First-principles data

Ca₂InNbO₆ in #14 by r²SCAN+D3 -> mean atomic volume 12.4 Å³ per atom [experiment: volume 12.52 Å³/atom (diffraction)]
Hf₅Sn₃ in #193 by optB88-vdW -> mean atomic volume 21.9 Å³ per atom [experiment: volume 21.79 Å³/atom (diffraction)]
CsCuS6 in P-1 by vdW-DF2 -> mean atomic volume 28.3 Å³ per atom [experiment: volume 25.24 Å³/atom (diffraction)]
LiClO₄ in #62 by rVV10 -> mean atomic volume 11.8 Å³ per atom [experiment: volume 11.91 Å³/atom (173 K, diffraction)]
BiCdO₂Cl in #11 by r²SCANh -> mean atomic volume 18.9 Å³ per atom [experiment: volume 18.65 Å³/atom (293 K, diffraction)]
Li₂In₂GeSe₆ in #9 by vdW-DF-cx -> mean atomic volume 25.5 Å³ per atom [experiment: volume 25.68 Å³/atom (296 K, diffraction)]
Cs₂Ag₂TiS₄ in #132 by r²SCAN0 -> mean atomic volume 28.2 Å³ per atom [experiment: volume 27.35 Å³/atom (153 K, diffraction)]
LuNiC2 in Amm2 by r²SCAN+D3 -> mean atomic volume 11.3 Å³ per atom
NaAsSe₂ in #61 by r²SCAN+D3 -> mean atomic volume 25.6 Å³ per atom [experiment: volume 26.13 Å³/atom (diffraction)]
strontium hexaferrite (SrFe₁₂O₁₉) by BLYP -> mean atomic volume 10.8 Å³ per atom [experiment: volume 10.81 Å³/atom (293 K, diffraction)]
Zr₂Ag in #139 by DFT (r2SCAN) -> mean atomic volume 21.3 Å³ per atom [experiment: volume 21.08 Å³/atom (diffraction)]
NaLiHSiB₃O₈ in #14 by revPBE -> mean atomic volume 10.7 Å³ per atom [experiment: volume 9.90 Å³/atom (298 K, diffraction)]
Yb in Fm-3m by RPBE -> mean atomic volume 38.6 Å³ per atom [experiment: Yb (P63/mmc): volume 41.63 Å³/atom (diffraction)]
gamma-Ni₃₁Si₁₂ by AM05 -> mean atomic volume 10.6 Å³ per atom [experiment: volume 11.01 Å³/atom (diffraction)]
MnB4 in P21/c by rVV10 -> mean atomic volume 7.3 Å³ per atom [experiment: MnB4 (C2/m): volume 7.33 Å³/atom (diffraction)]
GdAlO₃ perovskite by DFT (r2SCAN) -> mean atomic volume 10.4 Å³ per atom [experiment: volume 10.38 Å³/atom (295 K, diffraction)]
CoB in #62 by MACE-MPA-0 (a learned potential that was trained on PBE), at its own relaxed structure and not DFT's -> mean atomic volume 7.8 Å³ per atom [experiment: volume 7.86 Å³/atom (diffraction)]
Li₂MoO₄ in #148 by PBE+U -> mean atomic volume 14.0 Å³ per atom [experiment: volume 13.49 Å³/atom (150 K, diffraction)]
Na3Si17 in Fd-3m by optB86b-vdW -> mean atomic volume 20.1 Å³ per atom
Heusler Ru₂HfSn by PBE0 -> mean atomic volume 16.3 Å³ per atom
C15 ScIr2 in Fd-3m by B3LYP -> mean atomic volume 17.1 Å³ per atom [experiment: volume 16.53 Å³/atom (diffraction)]
TiFe in Pm-3m by r²SCAN+rVV10 -> mean atomic volume 12.6 Å³ per atom [experiment: volume 13.18 Å³/atom (diffraction)]
3C-AlN by DFT (PBEsol) -> mean atomic volume 10.5 Å³ per atom [experiment: AlN (P63mc): volume 10.43 Å³/atom (diffraction)]
Heusler Ni₂NbGa by BEEF-vdW -> mean atomic volume 13.6 Å³ per atom
inverse spinel MgFe₂O₄ in #74 by DFT-LDA -> mean atomic volume 9.7 Å³ per atom [experiment: MgFe2O4 (P4122): volume 9.98 Å³/atom (diffraction)]
antifluorite Li₂Se by DFT-LDA -> mean atomic volume 16.7 Å³ per atom [experiment: volume 18.05 Å³/atom (diffraction)]
Ti₂GeC MAX phase by HSE06+D3 -> mean atomic volume 12.5 Å³ per atom
C15 ScAl₂ in #227 by B3LYP -> mean atomic volume 18.3 Å³ per atom
γ-InSe by BLYP (remark: it relaxed far from the starting structure) -> mean atomic volume 53.8 Å³ per atom
zinc-blende HgSe in #216 by r²SCAN0 -> mean atomic volume 28.9 Å³ per atom [experiment: volume 28.15 Å³/atom (diffraction)]
KAg₂SbS₃ in #2 by BLYP -> mean atomic volume 28.5 Å³ per atom [experiment: volume 24.70 Å³/atom (293 K, diffraction)]
GdSi in #62 by vdW-DF2 -> mean atomic volume 23.9 Å³ per atom [experiment: volume 22.12 Å³/atom (diffraction)]